Calculated properties

Cs2K3CuO2Te in P-4m2
functional: r2SCAN
V/N: 32.9 Å^3/atom

KScSn2O6 in Pmm2, +1.5% biaxial strain in the (010) plane
functional: PBE
V/N: 14.4 Å^3/atom

MnPTe3 in C2
functional: rev-vdW-DF2
V/N: 26.2 Å^3/atom

WMo2N3 in P63/mmc, at 2.5 GPa
functional: PBEsol
V/N: 9.8 Å^3/atom

Sn4SiGe5 in Imm2
functional: r2SCAN
V/N: 27.3 Å^3/atom

CuCdSb in F-43m
functional: PBEsol
V/N: 20.4 Å^3/atom

Sn3Si4C5Ge2 in Cm, -2.4% biaxial strain in the (001) plane
functional: SevenNet-0 (machine-learned potential)
V/N: 15.4 Å^3/atom

Fe5Co3PtNi in Amm2
functional: PBEsol
V/N: 11.3 Å^3/atom

Hf2AlB2 in Cmmm
functional: PBEsol
V/N: 13.0 Å^3/atom

HgZnSSe in P3m1
functional: LDA
V/N: 23.2 Å^3/atom

Mg3ZnF8 in Cmmm
functional: PBE
V/N: 11.8 Å^3/atom

calcium magnesium nitride in P-3m1
functional: PBE
V/N: 13.4 Å^3/atom

Ge2SiC in R3m, at 12 GPa
functional: GFN1-xTB (tight binding)
V/N: 15.1 Å^3/atom

rocksalt zirconium(III) nitride
functional: PET-OMAD-S (machine-learned potential)
V/N: 11.8 Å^3/atom
observed: volume 11.99 Å³/atom (diffraction)

HfZrGe2O8 in I-4m2
functional: RPBE+U
V/N: 12.2 Å^3/atom

Sm3Ni8B6 in Fmmm
functional: PBE
V/N: 11.7 Å^3/atom

ScBiO3 in Cc, -3.6% biaxial strain in the (100) plane
functional: PET-MAD-S 1.6 (machine-learned potential)
V/N: 13.1 Å^3/atom
observed: unstrained ScBiO3 (C2): volume 13.73 Å³/atom (diffraction)

Sr2SnTiO6 in I4/m
functional: LDA
V/N: 12.3 Å^3/atom

rhombohedral Sb in R-3m
functional: PBEsol
V/N: 29.8 Å^3/atom
observed: volume 29.96 Å³/atom (4 K, diffraction)

BaSrPb2O6 in Pmma, Pmma order with 67% unlike pairs
functional: PBEsol
V/N: 15.2 Å^3/atom

CdZn5O6 in P3m1, at 8 GPa
functional: WC
V/N: 11.8 Å^3/atom

HfZr2NbO8 in Pmm2, +1.2% biaxial strain in the (001) plane
functional: PET-OMat-S (machine-learned potential)
V/N: 11.5 Å^3/atom

MgCdGa4O8 in F-43m
functional: MACE-MPA-0 (machine-learned potential)
V/N: 11.3 Å^3/atom

HfZrSnSiO8 in Pmmm
functional: PBEsol
V/N: 11.4 Å^3/atom